1. calcite-type GaBO3 (R-3c), no spin: HSE V/N 9 Å³ per atom [experimental value: GaBO3 (R-3c): volume = 8.53 Å³/atom (100 K, diffraction)]
2. rhombohedral ErTi2Fe9(02-21) surface (R-3m): r²SCAN surface energy σ 2.2 J/m^2
3. cubic BiPtS (P213): r²SCAN modulus of rigidity 36 GPa, modulus of elasticity in tension 97 GPa
4. monoclinic Cd3UO6(100) surface (P21/c): r²SCAN surface energy σ 1.0 J/m^2
5. Ta7S12 (C2/m): r²SCAN+rVV10 (remark: the magnetic order is undecided) net magnetic moment μ 0.0 μB per atom
6. CoZn4 (P213): r²SCAN+rVV10 V/N 13 Å³ per atom
7. orthorhombic ScIrGe(112) surface (Pnma): r²SCAN+rVV10 work function 4.3 eV
8. tetragonal BaCu8As4 (I4/m): r²SCAN ρ 7.35 g/cc, E_compound − E_competing phases -19 meV/atom, atomisation energy per atom 3.71 eV atom⁻¹, density of states at the Fermi level 0.29 per eV per atom
9. tetragonal MgVO2 (I41/amd): r²SCAN+U maximum local moment m_max 2.19 μB, magnetic polarization J 0.00 T, energy gain of the FM state over the most stable alternative spin configuration -228 meV per magnetic atom
10. triclinic MgMnB2O5 (P-1): HSE06 (on a learned potential's structures, which DFT didn't relax again where its forces were small, with any size correction from that potential's own relaxations, and in HSE06's lattice) HSE06-calculated migration energy Em of Cu_i along the easiest route 0.382 eV
11. monoclinic Bi12CuIn3O28 (C2): r²SCAN K0 103 GPa
12. alpha-PbO2-type SnO2 (Pbcn), Ni on Sn's site: the study of a defect (r²SCAN, against HSE06's band edges) defect formation energy at mid-gap under the most favorable growth conditions 2.22 eV